DFT results

We ran vdW-DF on InGaP2 [P3m1] and found that its V/N is 25 Å3/atom.
We ran PET-OMat-S (machine-learned potential) on Mn₃Fe₂Ni₅ [P4/mmm] (-0.75% biaxial strain parallel to (001)) and found that its V/N is 12 Å3/atom.
We ran DFT (PBEsol) on Ni2GeSi [Pmn21] (-0.75% uniaxial strain along [001]) and found that its V/N is 12 Å3/atom.
When Al4PAs3 [P-43m] (-2% uniaxial strain along [001]) is calculated with DFT (PBEsol), the V/N is 22 Å3/atom.
When ReMn₅Pt₂ [Amm2] is calculated with MACE-MPA-0 (machine-learned potential), the V/N is 14 Å3/atom.
When Ge₃SnSe₂Te₂ [Pmmm] is calculated with DFT (r2SCAN), the V/N is 26 Å3/atom.
When SbAlP₂ [P4̄m2] is calculated with DFT (LDA), the V/N is 24 Å3/atom.
We ran PET-MAD-S 1.6 (machine-learned potential) on PbSi₃ [P3m1] and found that its V/N is 25 Å3/atom.
We ran PET-OMat-S (machine-learned potential) on niobium nitride (NbN) [P6̄2m] and found that its V/N is 12 Å3/atom. In experiments on NbN (Fm-3m), the volume is 10.50 Å³/atom (diffraction).
We ran DFT (PBE) on Ga2AlN2P [P3m1] and found that its V/N is 14 Å3/atom.
We ran DFT (PBEsol) on B2 YZn (+2% biaxial strain parallel to (111)) and found that its V/N is 22 Å3/atom. When unstrained YZn (Pm-3m) is measured, the volume is 22.90 Å³/atom (diffraction).
When zircon gadolinium vanadate is calculated with PBE+U, the V/N is 14 Å3/atom. Measurements on it find a volume of 13.86 Å³/atom (293 K, diffraction).
We ran MACE-MPA-0+D3(BJ) (machine-learned potential) on Ga₃AsP₂O₁₂ [C2] (+1.6% biaxial strain parallel to (100)) and found that its V/N is 14 Å3/atom.
We ran PBE+D3(BJ) on InAlS₃ [Cm] (-3% uniaxial strain parallel to [010]) and found that its V/N is 20 Å3/atom.
When scandium niobate (ScNbO₄) [P4̄m2] is calculated with SevenNet-l3i5 (machine-learned potential), the V/N is 11 Å3/atom.
We ran PBE+rVV10L on Ag [Im-3m] and found that its V/N is 18 Å3/atom. In the lab, Ag (Fm-3m) shows a volume of 16.87 Å³/atom (diffraction).